Computed values

Ga6InN7 [R3, no. 146]
functional: DD-PBE0
calculated widest DOS gap near the Fermi level EF: 2.423 eV
calculated energy separation between the highest filled and lowest empty states: 2.423 eV

CuPdMgO4 [Imma, no. 74], Zn substitutional on Cu (ZnCu), 1 in every 4 substituted
functional: HISS
calculated widest DOS gap near the Fermi level EF: 2.728 eV
calculated energy separation between the highest filled and lowest empty states: 2.728 eV
total magnetic moment per cell: 3 μB
maximum atom-resolved spin moment: 0.790 μB

TeAsCl, sheet
functional: HSE12s
calculated widest DOS gap near the Fermi level EF: 2.430 eV
calculated energy separation between the highest filled and lowest empty states: 2.430 eV

In3BiSe6 [P21/m, no. 11]
functional: r²SCAN+rVV10
calculated widest DOS gap near the Fermi level EF: 1.349 eV
calculated energy separation between the highest filled and lowest empty states: 1.349 eV

VNbTa2O10 [Amm2, no. 38]
functional: DD-RSH-CAM
calculated widest DOS gap near the Fermi level EF: 4.717 eV
calculated energy separation between the highest filled and lowest empty states: 4.717 eV

ordered BeZn2Se0.5Te2.5 [Cm, no. 8], neutral antisite Se on the Te sublattice (SeTe) (site 2 of 5), 36-atom supercell
functional: DFT (LDA)
calculated widest DOS gap near the Fermi level EF: 1.331 eV
calculated energy separation between the highest filled and lowest empty states: 1.331 eV

rhombohedral lithium niobate [R3c, no. 161], As substitutional on O (AsO), 1 in every 24 substituted
functional: DFT-HSE06
remark: doubtful: the cells may differ in a second way, such as a distortion that only some of them made, so their differences needn't come from the stated change
calculated widest DOS gap near the Fermi level EF: 1.918 eV
calculated energy separation between the highest filled and lowest empty states: 0.000 eV
lab value: undoped LiNbO3 (R3c): band gap = 4.19 eV (ultraviolet reflectivity)

TaRhO4 [P2/c, no. 13]
functional: HSEsol
calculated widest DOS gap near the Fermi level EF: 2.218 eV
calculated energy separation between the highest filled and lowest empty states: 2.218 eV

HAlSO5 [C2/c, no. 15], neutral native H interstitial (H_i), 32-atom supercell
functional: DFT-HSE06
remark: doubtful: the cell's symmetry or starting geometry may have kept it from a lower structure
calculated widest DOS gap near the Fermi level EF: 7.242 eV
calculated energy separation between the highest filled and lowest empty states: 0.000 eV

Mg6CdZnS8 [P4/mmm]
functional: RS-DDH
calculated widest DOS gap near the Fermi level EF: 1.499 eV
calculated energy separation between the highest filled and lowest empty states: 1.499 eV

alpha-VBiPbO5
functional: BEEF-vdW
calculated widest DOS gap near the Fermi level EF: 2.931 eV
calculated energy separation between the highest filled and lowest empty states: 2.931 eV

tetragonal lead(II) oxide, Mo substitutional on Pb (MoPb), 1 in every 16 substituted
functional: r²SCAN+rVV10
calculated widest DOS gap near the Fermi level EF: 1.020 eV
calculated energy separation between the highest filled and lowest empty states: 0.118 eV
lab value: undoped PbO (tetragonal, P4/nmm): band gap = 1.9 eV (indirect)

RbGeBr2I [P21/m, no. 11]
functional: DFT-HSE06
calculated widest DOS gap near the Fermi level EF: 3.247 eV
calculated energy separation between the highest filled and lowest empty states: 3.247 eV

In4HgP4S [R3m, no. 160], Se substitutional on S (SeS), 1 in every 4 substituted
functional: DFT-PBEsol
calculated widest DOS gap near the Fermi level EF: 0.310 eV
calculated energy separation between the highest filled and lowest empty states: 0.310 eV

La3MnGaS7 [P63], neutral La vacancy, 24-atom cell
functional: HSEsol
remark: not the ground state
calculated widest DOS gap near the Fermi level EF: 0.656 eV
calculated energy separation between the highest filled and lowest empty states: 0.656 eV
total magnetic moment per cell: 7 μB
maximum atom-resolved spin moment: 3.918 μB

AgMgKSe2 [Cmme, no. 67], neutral antisite K on the Ag sublattice (KAg), 30-atom supercell
functional: DFT-HSE06
calculated widest DOS gap near the Fermi level EF: 2.681 eV
calculated energy separation between the highest filled and lowest empty states: 2.681 eV

AlGa2Sb3 [Cmc21, no. 36], P substitutional on Sb (PSb) (next to 2 Al and 2 Ga), 1 in every 24 substituted
functional: HSE12
calculated widest DOS gap near the Fermi level EF: 1.204 eV
calculated energy separation between the highest filled and lowest empty states: 1.204 eV

ordered AgInSe1.5Te0.5 [C2, no. 5]
functional: DFT-HSE06
calculated widest DOS gap near the Fermi level EF: 0.959 eV
calculated energy separation between the highest filled and lowest empty states: 0.959 eV

YBaF5 [C2/c, no. 15], Se substitutional on F (SeF) (2-fold site), 1 in every 20 substituted
functional: GW (G₀W₀@r²SCAN)
calculated widest DOS gap near the Fermi level EF: 3.913 eV
calculated energy separation between the highest filled and lowest empty states: 3.600 eV

FeSi-type ruthenium monosilicide, Te substitutional on Si (TeSi), 1 in every 16 substituted
functional: DFT-HSE06
calculated widest DOS gap near the Fermi level EF: 0.389 eV
calculated energy separation between the highest filled and lowest empty states: 0.000 eV
lab value: undoped RuSi (P213): band gap = 0.31 eV (activated resistivity)

AgCs2As [Cmcm, no. 63], neutral Ag monovacancy (VAg), 32-atom supercell
functional: DFT-HSE06
calculated widest DOS gap near the Fermi level EF: 0.858 eV
calculated energy separation between the highest filled and lowest empty states: 0.258 eV
total magnetic moment per cell: 1 μB
maximum atom-resolved spin moment: 0.239 μB

Zn6CdSe3Te4 [R3m, no. 160], neutral antisite Te on the Se sublattice (TeSe) (site 1 of 3), 42-atom supercell
functional: DFT-HSE06
calculated widest DOS gap near the Fermi level EF: 1.097 eV
calculated energy separation between the highest filled and lowest empty states: 1.097 eV

ordered Cu2ZnSnTe0.5S2.5Se [P1, no. 1], dopants far apart
functional: DFT-HSE06
calculated widest DOS gap near the Fermi level EF: 1.174 eV
calculated energy separation between the highest filled and lowest empty states: 1.174 eV
pair interaction energy (negative = attractive): -0.115 eV

magnesium oxide (MgO), Hf substitutional on Mg (HfMg), 1 in every 27 substituted
functional: r²SCAN+D3(BJ)-ATM
calculated widest DOS gap near the Fermi level EF: 5.516 eV
calculated energy separation between the highest filled and lowest empty states: 0.000 eV
lab value: undoped MgO (Fm-3m): band gap = 7.8 eV (direct)

WAlO4 [C2/m], Sb substituting for W, 1 in 6
functional: DD-PBE0
remark: doubtful: the run may have ended in a false, metastable or unconverged electronic or spin state
calculated widest DOS gap near the Fermi level EF: 1.721 eV
calculated energy separation between the highest filled and lowest empty states: 0.000 eV
maximum atom-resolved spin moment: 0.118 μB

LiSeAsS [Pm, no. 6], neutral antisite Se on the S sublattice (SeS), 48-atom supercell
functional: DFT-HSE06
calculated widest DOS gap near the Fermi level EF: 0.530 eV
calculated energy separation between the highest filled and lowest empty states: 0.530 eV

AgAlS2 [P3m1]
functional: BLYP
calculated widest DOS gap near the Fermi level EF: 1.526 eV
calculated energy separation between the highest filled and lowest empty states: 1.526 eV
lab value: AgAlS2 (I-42d): band gap = 3.13 eV (single crystal, room-temperature gap)

ilmenite-type zinc metatitanate, Ni substitutional on Zn (NiZn), 12.5% Ni doping
functional: DFT-HSE06
calculated widest DOS gap near the Fermi level EF: 4.600 eV
calculated energy separation between the highest filled and lowest empty states: 4.600 eV
total magnetic moment per cell: 2 μB
maximum atom-resolved spin moment: 1.748 μB
lab value: undoped ZnTiO3 (R-3): band gap = 3.1 eV

delafossite copper gallium oxide, Bi substitutional on Ga (BiGa), 7.69% Bi doping
functional: DFT-HSE06
calculated widest DOS gap near the Fermi level EF: 2.580 eV
calculated energy separation between the highest filled and lowest empty states: 2.580 eV
lab value: undoped CuGaO2 (R-3m): band gap = 2.55 eV (powder, optical absorption)

CuAuK4As2 [C2/m, no. 12]
functional: r²SCAN50
calculated widest DOS gap near the Fermi level EF: 3.745 eV
calculated energy separation between the highest filled and lowest empty states: 3.745 eV

GeSiO4 [I-4], Sn substituting for Ge, 1 in 5
functional: GW (G₀W₀@r²SCAN)
calculated widest DOS gap near the Fermi level EF: 7.542 eV
calculated energy separation between the highest filled and lowest empty states: 7.542 eV

beryllium telluride (BeTe) [F-43m, no. 216]
functional: r²SCAN0
calculated widest DOS gap near the Fermi level EF: 3.701 eV
calculated energy separation between the highest filled and lowest empty states: 3.701 eV
lab value: band gap = 2.8 eV